According to SevenNet-l3i5 (machine-learned potential), NbVMo in I4mm has a G_VRH of 28.74 GPa, an aggregate Young's modulus Y (VRH) of 82.01 GPa, a stiffness matrix element C11 of 234.5 GPa, a stiffness matrix element C12 of 151.2 GPa, a stiffness matrix element C13 of 166.5 GPa and a stiffness matrix element C33 of 243.5 GPa. In experiments on NbVMo (alloy, Im-3m), the shear modulus is 61.1 GPa (Hill average of constants from in-situ neutron diffraction) and the Young's modulus is 167.9 GPa (Hill average of constants from in-situ neutron diffraction). At the PET-OMAD-S (machine-learned potential) level, ordered Hg0.5Zn0.5Se in R3m shows a cell volume per atom of 25.4 Å³/atom. According to GGA-PBEsol, A15 V3Ir in Pm-3n has a lowest zone-center optical phonon frequency (negative if imaginary) of 136.0 cm-1. At the GGA-PBEsol level, scheelite-type NaO4I shows a lattice parameter a of 5.353 Å, a c of 11.76 Å, a theoretical density of 4.215 g cm⁻³ and a mean NN distance of 1.917 Å. Measurements on it find a = 5.337, c = 11.947 Å (scheelite type, single crystal, X-ray diffraction) and a density of 4.174 g/cm³ (H0_4, tetragonal). At the GGA-PBEsol level, InAl2Sb3 in P3m1 shows a lattice parameter a of 4.446 Å, a c of 10.87 Å, a theoretical density of 4.766 g cm⁻³ and a mean NN distance of 2.690 Å. At the GGA-PBEsol level, ordered Ge0.5Si0.5C in P-4m2 shows a G_VRH of 167.3 GPa, an aggregate Young's modulus Y (VRH) of 394.2 GPa, a stiffness matrix element C11 of 461.1 GPa, a stiffness matrix element C12 of 26.78 GPa and a stiffness matrix element C13 of 127.4 GPa. At the SevenNet-l3i5 (machine-learned potential) level, B20 PtAl in P2_13 shows a cell volume per atom of 14.9 Å³/atom. At the PET-OMat-S (machine-learned potential) level, Nb3MoN4 in P-6m2 shows a cell volume per atom of 10.7 Å³/atom. According to PET-OMAD-S (machine-learned potential), BaAuSb in P6_3/mmc has a G_VRH of 27.41 GPa, an aggregate Young's modulus Y (VRH) of 69.25 GPa, a stiffness matrix element C11 of 112.0 GPa, a stiffness matrix element C12 of 44.33 GPa, a stiffness matrix element C13 of 26.40 GPa and a stiffness matrix element C33 of 55.06 GPa. At the PET-OMat-S+D3(BJ) (machine-learned potential) level, zinc-blende ZnSe (-2% biaxial strain in the (111) plane) shows a cell volume per atom of 22.1 Å³/atom. When unstrained ZnSe (F-43m) is measured, the volume is 22.76 Å³/atom (diffraction). At the r2SCAN meta-GGA level, rock-salt NaBr (-1% uniaxial strain along [001]) shows a theoretical band gap of 5.05 eV. Experimentally, unstrained NaBr (rock-salt, Fm-3m) has a band gap of 7.5 eV (approximate). At the PBE+D3(BJ) level, 2H-SnS2 (at 0.5 GPa) shows a stiffness matrix element C33 of 37.26 GPa, a stiffness matrix element C44 of 13.43 GPa and a polycrystalline Poisson's ratio ν (Hill average) of 0.244. Experimentally, SnS2 (2H (also labelled 1T), trigonal berndtite, P-3m1) at ambient pressure has a C33 of 39 GPa (single crystal, 295 K, rho*v_L^2 from time-domain Brillouin scattering velocity). According to HSE06@PBE, cubic SrF2 has a theoretical smallest direct gap of 9.207 eV. According to r2SCAN meta-GGA, AlB2-type ZrB2 has a near-Fermi-level density of states (DOS, window half-width ≈ 0.2 eV) of 0.095 states/eV per atom, a direction-averaged ωp of 4.512 eV, an intraband plasma frequency ωp (E ∥ ab) of 4.577 eV, an ωp ∥ c of 4.379 eV, a ρ0λ averaged over transport directions of 23.08 10⁻¹⁶ Ω m² and a product of resistivity and electron mean free path in the ab plane of 22.42 10⁻¹⁶ Ω m². According to GGA-PBEsol, HfSiC2 in P3m1 (on the lattice of TiSiC2) has a theoretical band gap of 1.15 eV. At the GGA-PBEsol level, NiCu2Al in F-43m shows a near-Fermi-level density of states (DOS, window half-width ≈ 0.2 eV) of 0.394 states/eV per atom, an average electron speed at the Fermi level of 8.223 10⁵ m/s, a G_VRH of 41.65 GPa, an aggregate Young's modulus Y (VRH) of 115.6 GPa, a stiffness matrix element C11 of 175.7 GPa and a stiffness matrix element C12 of 170.8 GPa. According to PBE0@PBE, cubic perovskite CsCdBr3 in Pm-3m has a theoretical smallest direct gap of 2.935 eV. In experiments on CsCdBr3 (P63/mmc), the optical gap is 4.1 eV (experimental value quoted from earlier work). According to DFT-LDA, NbRu2Al in P4/mmm has a lowest zone-center optical phonon frequency (negative if imaginary) of 155.2 cm-1. At the DFT-LDA level, epsilon-ZrH2 shows a product of resistivity and electron mean free path in the ab plane of 19.83 10⁻¹⁶ Ω m² and a (ρλ)_c of 17.85 10⁻¹⁶ Ω m². According to GW (G0W0@LDA), rhombohedral BaTiO3 (+1.5% biaxial strain in the (0001) plane, other dimensions held) has a theoretical smallest direct gap of 4.582 eV. When unstrained BaTiO3 (tetragonal, P4mm) is measured, the smallest direct gap is 3.13 eV (single crystal, 298 K, from k^2 extrapolation, optical absorption edge). At the GGA-PBEsol level, PdIn in Pm-3m (remark: without LO-TO splitting) shows a maximum zone-center phonon frequency (no LO-TO splitting) of 146 cm-1. According to GGA-PBEsol, TaSiC2 in R3m has a cell volume per atom of 12.1 Å³/atom. According to PET-OMAD-S (machine-learned potential), TiNbN2 in P-6m2 has a G_VRH of 170.9 GPa, an aggregate Young's modulus Y (VRH) of 424.9 GPa, a stiffness matrix element C11 of 504.6 GPa, a stiffness matrix element C12 of 135.3 GPa, a stiffness matrix element C13 of 141.3 GPa and a stiffness matrix element C33 of 649.9 GPa. According to GGA-PBEsol, ZrSi2N3 in P-3m1 has a stiffness matrix element C33 of 462.0 GPa, a stiffness matrix element C44 of 173.5 GPa, a direction-averaged ωp of 5.922 eV, an intraband plasma frequency ωp (E ∥ ab) of 7.203 eV, an ωp ∥ c of 1.210 eV and a ρ0λ averaged over transport directions of 10.52 10⁻¹⁶ Ω m².